Computed values

1. tantalum niobium phosphide (TaNbP2) in No. 7: PBEsol volume 16 Å³/atom
2. Zn8Se2TeS5 in No. 6: PBE volume 22 Å³/atom
3. Ba4I7Cl in Pm: PET-OMAD-S (machine-learned potential) volume 39 Å³/atom
4. Hf2Sn2S5Se3 in No. 6: r2SCAN+D3(BJ) volume 24 Å³/atom
5. Hf3ZrSi4S4 in I4mm: PBE volume 17 Å³/atom
6. SnPbSi4Ge6 in No. 5: PBE volume 25 Å³/atom
7. GeO2 in I41/amd: PBE volume 11 Å³/atom; vs experiment: GeO2 (P42/mnm): volume 9.23 Å³/atom (diffraction)
8. C15 HfNi2 in No. 227: PBE volume 14 Å³/atom; vs experiment: volume 13.72 Å³/atom (diffraction)
9. bismuth phosphide (BiP6) in No. 2: rev-vdW-DF2 volume 20 Å³/atom
10. Mg3Zn3Te5Se in P31m: PET-OMat-S+D3(BJ) (machine-learned potential) volume 30 Å³/atom
11. 1T-HfSe2: PBE+D3(BJ) volume 24 Å³/atom
12. lead zirconium hafnium oxide (Pb3ZrHf2O9) in No. 38: MACE-MPA-0 (machine-learned potential) volume 15 Å³/atom
13. Fe-Ni compound Fe5Ni in No. 65: MEAM (force field) volume 12 Å³/atom
14. AsF5 in No. 87: PBE+D3(BJ) volume 14 Å³/atom; vs experiment: AsF5 (P63/mmc): volume 15.42 Å³/atom (diffraction)
15. Ta-Mo compound TaMo in No. 65: PET-MAD-S 1.6 (machine-learned potential) volume 17 Å³/atom
16. scandium fluoride (ScF3) in No. 167: PET-OMat-S (machine-learned potential) volume 17 Å³/atom; vs experiment: ScF3 (Pm-3m): volume 16.15 Å³/atom (300 K, diffraction)
17. Mg4SiGe in No. 166: PET-OMat-S (machine-learned potential) volume 22 Å³/atom
18. AlGa3P3As in No. 38: GFN1-xTB (tight binding) volume 22 Å³/atom
19. Cu2NI in No. 5: PBE+D4 volume 20 Å³/atom
20. Si3C2Sn in No. 1: PBEsol volume 15 Å³/atom
21. Cd-Zn compound CdZn in No. 221: PBEsol volume 18 Å³/atom
22. YSc6AlN8 in Fm-3m: PBE volume 12 Å³/atom
23. SrPbRuFeO6 in F-43m: PBE volume 13 Å³/atom
24. SnSSe in No. 164: PBE+D3(BJ) volume 24 Å³/atom
25. strontium copper arsenide (SrCu2As2) in No. 69: SevenNet-l3i5 (machine-learned potential) volume 19 Å³/atom
26. Li-Zn compound LiZn3 in No. 194: PBEsol volume 14 Å³/atom
27. A7 Sb: PBEsol volume 30 Å³/atom; vs experiment: volume 29.99 Å³/atom (78 K, diffraction)
28. yttrium aluminum fluoride (YAlF6) in No. 123: r2SCAN volume 16 Å³/atom
29. hafnium zirconium titanium selenide (HfZr2TiSe8) in No. 10: rev-vdW-DF2 volume 24 Å³/atom
30. barium sulfide (BaS3) in No. 113: PBE volume 26 Å³/atom; vs experiment: BaS3 (P21212): volume 24.16 Å³/atom (diffraction)
31. TiSnS2Se2 in C2/m: PBE+D3(BJ) volume 22 Å³/atom
32. rock-salt HfC in No. 225: SevenNet-l3i5 (machine-learned potential) volume 13 Å³/atom